DFT results

Compound	Space group	Case	Functional	Remark	Result	experiment
cubic aluminum arsenide	F-43m	constrained to the AlP lattice	DFT (PBEsol)	-	average electronic part of the relative permittivity 9.120; mean long-wavelength refractive index 3.020; optical birefringence (extraordinary minus ordinary) 0.000	unstrained AlAs (F-43m): electronic permittivity 8.16, refractive index 3.1 (approximate)
cubic ordered Cs0.75K0.25Br	Pm-3m	-	DFT (PBEsol)	-	average electronic part of the relative permittivity 2.635; mean long-wavelength refractive index 1.623; optical birefringence (extraordinary minus ordinary) 0.000	-
cubic Ba4Cl5F3	P-43m	-	DFT (PBEsol)	-	average electronic part of the relative permittivity 2.806; mean long-wavelength refractive index 1.675; optical birefringence (extraordinary minus ordinary) 0.000	-
monoclinic Cu3AlIn2O6	C2/m	-	DFT (PBEsol)	doubtful	average electronic part of the relative permittivity 5.512; mean long-wavelength refractive index 2.348	-
rhombohedral Ba3Al3Si2GeH3	R3	-	DFT (PBEsol)	doubtful	average electronic part of the relative permittivity 15.17; mean long-wavelength refractive index 3.895	-
trigonal GaBPSb	P3m1	-	DFT (PBEsol)	doubtful	average electronic part of the relative permittivity 11.44; mean long-wavelength refractive index 3.382	-
alpha-cesium chloride	-	-	DFT (PBE)	-	average electronic part of the relative permittivity 2.746; mean long-wavelength refractive index 1.657; optical birefringence (extraordinary minus ordinary) 0.000	electronic permittivity 2.62 (optical frequencies), refractive index 1.619 (extrapolated to infinite wavelength, coordination number 8)
zinc-blende cadmium sulfide	F-43m	+4.5% biaxial (001) strain at constant perpendicular cell length	DFT (PBEsol)	doubtful	average electronic part of the relative permittivity 6.750; mean long-wavelength refractive index 2.598	unstrained CdS (hawleyite, F-43m): refractive index 2.5 (at 589 nm); unstrained CdS (zincblende, F-43m): electronic permittivity 5.27